First-principles data

Crystal	Space group	Case	Method	Volume per atom [Å^3/atom]	expt.
SnSi3O8	C2/m	at 3 GPa	PET-OMAD-S (machine-learned potential)	8.7	-
cubic LaAlO3	-	ε_[111] = -1.6%, uniaxial	PET-OMat-S (machine-learned potential)	11.0	unstrained LaAlO3 (Pm-3m): volume 11.08 Å³/atom (diffraction)
InGaAl2S6	Cm	-	PBE	25.1	-
HfZrTi2O8	Pm	ε_[010] = +1.5%, uniaxial	PBEsol	18.6	-
GaAlSb2	P3m1	-	r2SCAN	29.2	-
ScPtSn2	P4/mmm	-	PBEsol	19.5	-
In3GaTe2Se2	F222	-	PBEsol	27.4	-
3C-SiC	F-43m	at 7.5 GPa	LAK	10.1	SiC (F-43m) at ambient pressure: volume 10.35 Å³/atom (diffraction)
YTaBr2Cl6	P1	-	PET-MAD-S 1.6+D3(BJ) (machine-learned potential)	29.2	-
Au2Na	Fd-3m	-	PET-MAD-S 1.6 (machine-learned potential)	20.3	volume 20.16 Å³/atom (diffraction)
Th2N2BrCl	P21/m	under biaxial strain of +3% in the (001) plane	r2SCAN+rVV10	21.0	-
Ge3Si3N8	C2	-	PBEsol	10.5	-